At the PBEsol level, the (010) surface plane of Nb2O5 (niobium(V) oxide) (Pmmn, #59) (19.3 Å film) shows a CBM depth below vacuum of 4.72 eV. In the lab, Nb2O5 (phase not stated) shows an electron affinity of 4.33 eV. According to AM05, Sn2Si3C2Ge3 (P1, #1) has a near-Fermi-level density of states (DOS, window half-width ≈ 0.4 eV) of 0.109 states/eV per atom. At the PBEsol level, the (11-20) surface of AlNb2 (P63/mmc) (4.6 Å film) shows a near-Fermi-level density of states (DOS, window half-width ≈ 0.2 eV) of 0.962 states/eV per atom. At the PBE level, the (10-10) surface of ZrTaC2 (R-3m) (5.6 Å film) shows a workfunction of 4.11 eV. According to PBE+D3(BJ), a 2D sheet of Bi2Te3 (bismuth telluride) (R-3m, #166) (1 layer) has a CBM depth below vacuum of 4.30 eV. Experiment gives Bi2Te3 (R-3m) an electron affinity of 5.2 eV. According to PBEsol, the (0001) surface plane of β-tin nitride (6.9 Å film) has a surface formation energy of 1.38 J/m². At the LDA level, a neutral Li monovacancy (next to 4 Au and 4 Li) in Li3Au (Fm-3m, #225) (32-atom cell) shows a near-Fermi-level density of states (DOS, window half-width ≈ 0.4 eV) of 0.320 states/eV per atom. According to PBEsol, the (110) surface plane of rocksalt potassium hydride (7.9 Å film) has a VBM depth below vacuum of 3.40 eV. According to EAM (force field), TaMo5 (P4/mmm, #123) has an average volume per atom of 15.9 Å3/atom. According to LDA, a neutral Si vacancy (site 1 of 4) in SnSi4C5 (P3m1) (30-atom cell) (remark: doubtful) has a total spin moment m_s of the cell of 0.239 Bohr magnetons and a largest local magnetic moment (spin contribution) of 0.052 Bohr magnetons. At the PBE level, a 2D sheet of SnGeSb4Te4Se4 shows a VBM depth below vacuum of 4.82 eV. According to r2SCAN, the (010) surface of Sc3In2GaN6 (C2/m) (9.6 Å film) has a surface formation energy of 2.11 J/m². According to PET-OMat-S (machine-learned potential), the (10-10) surface plane of KAlMo2O8 (potassium aluminum molybdate) (P-3m1, #164) (9.7 Å film) has a surface formation energy of 1.80 J/m². At the PBEsol level, In2AlAsSb2 (Cm) shows an average volume per atom of 30.4 Å3/atom. At the HSE06 level, the (001) surface plane of stishovite (silica) (9.4 Å film) shows a calculated minimum direct band gap of 4.428 eV. In the lab, bulk SiO2 (P42/mnm) shows an optical gap of 8.75 eV (single crystal, 290 K, optical absorption threshold). At the HSE06@PBE level, the (11-20) surface plane of MgZn2Te3 (P3m1, #156) (6.5 Å film) shows a calculated energy band gap of 2.56 eV.